{"compound": "Ag5CuSn6", "space_group": "R-3", "method": "PET-OMAD-S (machine-learned potential)", "volume [Å³ per atom]": 21.8}
{"compound": "HfTi2Zr3N4", "space_group": "Cm", "method": "PW91", "volume [Å³ per atom]": 13.6}
{"compound": "RbNaS3", "space_group": "Cmc21", "method": "MACE-MPA-0+D3(BJ) (machine-learned potential)", "volume [Å³ per atom]": 26.9}
{"compound": "InGa2AlP2As2", "space_group": "Pm", "method": "GFN1-xTB (tight binding)", "volume [Å³ per atom]": 23.1}
{"compound": "ferroelectric LiTaO3", "space_group": "R3c", "method": "vdW-DF2", "volume [Å³ per atom]": 11.3, "experimental value": "volume = 10.57 Å³/atom (293 K, diffraction)"}
{"compound": "Cs2LiSbI5Br", "space_group": "Pm", "method": "PET-OMat-S (machine-learned potential)", "volume [Å³ per atom]": 46.0}
{"compound": "HfZrTi2O8", "space_group": "Imm2", "method": "MACE-MPA-0 (machine-learned potential)", "volume [Å³ per atom]": 11.8}
{"compound": "Cd4S3Te", "space_group": "Amm2", "method": "DFT (PBE)", "volume [Å³ per atom]": 28.5}
{"compound": "SnPbSe2", "space_group": "P4/mmm", "method": "AM05", "volume [Å³ per atom]": 27.6}
{"compound": "LaTaO4", "space_group": "Cmc21", "method": "MACE-MPA-0+D3(BJ) (machine-learned potential)", "volume [Å³ per atom]": 13.8, "experimental value": "volume = 13.70 Å³/atom (diffraction)"}
{"compound": "B2 TiZn", "space_group": "Pm-3m", "method": "DFT (PBEsol)", "volume [Å³ per atom]": 14.9}
{"compound": "Cd4SeS3", "space_group": "P-43m", "method": "DFT (PBEsol)", "volume [Å³ per atom]": 25.6}